{"compound": "MgZnTe2", "space_group": "No. 8", "method": "DFT-PBEsol", "formation energy from the elements [eV per atom]": -0.6}
{"compound": "As4SeO", "space_group": "Pc", "method": "rev-vdW-DF2", "formation energy from the elements [eV per atom]": -0.1}
{"compound": "Cu2NiAl", "space_group": "F-43m", "method": "WC", "formation energy from the elements [eV per atom]": -0.3}
{"compound": "TiLi2Al", "space_group": "No. 225", "method": "DFT-PBEsol", "formation energy from the elements [eV per atom]": 0.1}
{"compound": "Zr2I3Br3", "space_group": "Pm", "method": "DFT-r2SCAN", "remark": "doubtful: it includes the strain energy of another functional's geometry", "formation energy from the elements [eV per atom]": -1.5}
{"compound": "RuIrO4", "space_group": "Cmmm", "method": "LAK", "remark": "doubtful: it includes the strain energy of another functional's geometry", "formation energy from the elements [eV per atom]": -1.2}
{"compound": "LaYAl2O6", "space_group": "No. 123", "method": "LAK", "formation energy from the elements [eV per atom]": -3.6}
{"compound": "Mo4SSe7", "space_group": "No. 6", "method": "PBE+D3(BJ)", "formation energy from the elements [eV per atom]": -0.7}
{"compound": "MnFe2NiB2", "space_group": "No. 42", "method": "DFT (LDA)", "remark": "doubtful: it includes the strain energy of another functional's geometry", "formation energy from the elements [eV per atom]": -0.3}
{"compound": "Pb3SO6", "space_group": "P21/m", "method": "DFT (LDA)", "formation energy from the elements [eV per atom]": -1.5, "expt.": "formation enthalpy = -334.4 kcal/mol (298 K)"}
{"compound": "Mg3S2Se", "space_group": "No. 164", "method": "MACE-MPA-0+D3(BJ) (machine-learned potential)", "formation energy from the elements [eV per atom]": -1.5}
{"compound": "TiIrCo2", "space_group": "P4/mmm", "method": "DFT-PBEsol", "formation energy from the elements [eV per atom]": -0.5}
{"compound": "NaCl-type InP", "method": "DFT-PBEsol", "formation energy from the elements [eV per atom]": 0.0, "expt.": "InP (F-43m): formation enthalpy = -70.2 kJ/mol (298 K, tin solution calorimetry)"}
{"compound": "MoCo3GeSi3", "space_group": "No. 146", "method": "DFT-PBE", "formation energy from the elements [eV per atom]": -0.3}
{"compound": "Nb2MoN3", "space_group": "No. 71", "method": "DFT-r2SCAN", "remark": "doubtful: it includes the strain energy of another functional's geometry", "formation energy from the elements [eV per atom]": -0.8}
{"compound": "Sn4PtS2Se8", "space_group": "P3m1", "method": "DFT (LDA)", "remark": "doubtful: it includes the strain energy of another functional's geometry", "formation energy from the elements [eV per atom]": -0.3}
{"compound": "YInGa2Al2N6", "space_group": "Cm", "method": "DFT-PBEsol", "formation energy from the elements [eV per atom]": -0.9}
{"compound": "MgAl3", "space_group": "No. 65", "method": "PET-OMat-S (machine-learned potential)", "formation energy from the elements [eV per atom]": 0.0}
{"compound": "AgAu5Sn2", "space_group": "No. 6", "method": "MACE-MPA-0 (machine-learned potential)", "remark": "doubtful: it relaxed to a cell whose proportions differ from the given one's by over 8%", "formation energy from the elements [eV per atom]": -0.1}
{"compound": "Zn4Se3Te", "space_group": "P3m1", "method": "WC", "remark": "doubtful: it includes the strain energy of another functional's geometry", "formation energy from the elements [eV per atom]": -0.5}
{"compound": "NiP2O6", "space_group": "No. 2", "method": "vdW-DF-C09", "remark": "doubtful: it includes the strain energy of another functional's geometry", "formation energy from the elements [eV per atom]": -1.7}
{"compound": "Zn2SSe", "space_group": "No. 160", "method": "DFT-r2SCAN", "remark": "doubtful: it includes the strain energy of another functional's geometry", "formation energy from the elements [eV per atom]": -0.9}
{"compound": "Ba3SnTa2O9", "space_group": "No. 194", "method": "AM05", "remark": "doubtful: it includes the strain energy of another functional's geometry", "formation energy from the elements [eV per atom]": -2.8}
{"compound": "rhombohedral In2O3", "method": "DFT-PBEsol", "remark": "doubtful: it includes the strain energy of another functional's geometry", "formation energy from the elements [eV per atom]": -1.6, "expt.": "formation enthalpy = -925.92 kJ/mol (α, 298 K)"}
{"compound": "EuSnNP", "space_group": "No. 156", "method": "DFT-r2SCAN", "remark": "doubtful: it includes the strain energy of another functional's geometry", "formation energy from the elements [eV per atom]": -0.1}
{"compound": "Ge3Si2C", "space_group": "No. 119", "method": "SevenNet-l3i5 (machine-learned potential)", "formation energy from the elements [eV per atom]": 0.4}
{"compound": "In6NSb5", "space_group": "No. 115", "method": "DFT-PBE", "formation energy from the elements [eV per atom]": 0.1}
{"compound": "PbHfO3", "space_group": "No. 87", "method": "rSCAN", "remark": "doubtful: it includes the strain energy of another functional's geometry", "formation energy from the elements [eV per atom]": -2.8}
{"compound": "HfSi", "space_group": "No. 65", "system": "starting from the Amm2 structure", "method": "PET-MAD-S 1.6 (machine-learned potential)", "formation energy from the elements [eV per atom]": -0.4, "expt.": "HfSi (Pnma): formation enthalpy = -142 kJ/mol (298 K)"}
{"compound": "MgCd3Cu2O6", "space_group": "No. 156", "method": "revTPSS", "remark": "doubtful: it includes the strain energy of another functional's geometry", "formation energy from the elements [eV per atom]": -1.0}
{"compound": "Cs2LiAsBr6", "space_group": "P4/mmm", "method": "revPBE+D3(BJ)", "formation energy from the elements [eV per atom]": -1.4}
{"compound": "Li4ClI3", "space_group": "No. 156", "method": "DFT (LDA)", "formation energy from the elements [eV per atom]": -1.7}